Simulation summary

Task: estimate the HSE06 result for cubic lithium bismuthide (remark: without LO-TO splitting).
Answer: highest zone-center phonon frequency 320 cm⁻¹

Task: estimate the r²SCAN result for strontium calcium hafnium oxide (Sr3CaHfO6) (R-3c).
Answer: formation energy -3.28 eV per atom

Task: estimate the r2SCAN+U result for Li3CoF5 (P3).
Answer: density 3.46 g/cm³ and energy above competing phases 20 meV/atom

Q: What does HSE06 give for cesium bismuth magnesium selenide (CsBiMgSe3) (Cmcm)?
A: The calculated band gap is 1.57 eV.

Task: estimate the r²SCAN result for vanadium iron germanide (VFeGe) (F-43m).
Answer: volume 14.7 Å³ per atom

Experimentally, NaSi2N3 (Cmc21) has a volume of 10.59 Å³/atom (293 K, diffraction).
Q: What does r²SCAN give for NaSi2N3 (Cmc21)?
A: The volume is 10.5 Å³ per atom.

In the lab, YAgTe2 (P3m1) shows a density of 6.6 g/cm³ (trigonal, CuScS2 type, X-ray).
Task: estimate the HSE06 result for YAgTe2 (P3m1).
Answer: calculated least direct gap 2.47 eV, density 5.86 g/cm³ and energy above competing phases 11 meV/atom

Task: estimate the PBEsol result for ThZnSi (P-6m2).
Answer: net magnetic moment 0.00 μB per atom